Q: What does DFT-PBEsol give for iron(II) fluoride (space group P4_2/mnm, No. 136) (remark: not the ground state; doubtful)?
A: The density of states within about 0.2 eV of the Fermi level is 0.543 states/eV per atom.

Q: What does revPBE give for wurtzite cadmium telluride (space group P6_3mc, No. 186)?
A: The calculated smallest direct gap is 0.677 eV.
Experiment gives CdTe (P63mc) a band gap of 1.47 eV (film, UV-Vis absorption).

Task: estimate the MACE-MPA-0 (machine-learned potential) result for rhombohedral sodium niobate (space group R3c, No. 161).
Answer: energy relative to the Cmcm structure -12.18 meV/atom

Task: estimate the DFT-PBEsol result for Bi2ScAlO6 (space group R3, No. 146).
Answer: formation energy -2.3 eV/atom